Computed values

With GGA-PBEsol, we obtain for tetragonal Nb8 Ni2 Sb1 Si1 (P422, tetragonal) an average volume per atom of 16.4 Å^3/atom.
Experiment gives unstrained S2 W1 (P63/mmc) a volume of 17.68 Å³/atom (diffraction). With PET-OMAD-S+D3(BJ) (machine-learned potential), we obtain for hexagonal S2 W1 (P63/mmc, hexagonal) ((0001) biaxial strain, ε = -1.5%) an average volume per atom of 16.1 Å^3/atom.
Experiment gives Ni (Fm-3m) a volume of 10.94 Å³/atom (diffraction). Calculations on gamma-Ni with GGA-PBEsol yield an average volume per atom of 10.4 Å^3/atom.
Calculations on Al5P4As (R3m) with DFT-LDA yield an average volume per atom of 20.6 Å^3/atom.
With PET-MAD-S 1.6 (machine-learned potential), we obtain for rhombohedral Ni1 Pt1 Sn2 Zr2 (R3m, rhombohedral) an average volume per atom of 20.4 Å^3/atom.
Calculations on hexagonal Te8 W1 Zr3 (P-6m2, hexagonal) with rVV10 yield an average volume per atom of 30.4 Å^3/atom.
In experiments on unstrained NbN (P-6m2), the volume is 10.44 Å³/atom (diffraction). Calculations on WC-type NbN ((0001) biaxial strain, ε = -3%) with GGA-PBEsol yield an average volume per atom of 10.1 Å^3/atom.
When unstrained O2 Si1 (P3221) is measured, the volume is 12.58 Å³/atom (298 K, diffraction). Calculations on orthorhombic O2 Si1 (Ima2, orthorhombic) ((100) biaxial strain, ε = +1.5%) with non-SCC DFTB (tight binding) yield an average volume per atom of 17.1 Å^3/atom.
With GGA-PBE, we obtain for Ni21B6Sn2 (Fm-3m) an average volume per atom of 10.2 Å^3/atom.
In experiments on unstrained LaZn (Pm-3m), the volume is 26.37 Å³/atom (diffraction). Calculations on CsCl-type LaZn ((111) biaxial strain, ε = -1%) with GGA-PBE yield an average volume per atom of 26.2 Å^3/atom.
Calculations on Sc2PBr (P4/mmm) with PET-MAD-S 1.6 (machine-learned potential) yield an average volume per atom of 18.7 Å^3/atom.
Measurements on Ag (Fm-3m) find a volume of 17.05 Å³/atom (293 K, diffraction). Calculations on tetragonal Ag (I4/mmm, tetragonal) with r2SCAN meta-GGA yield an average volume per atom of 17.4 Å^3/atom.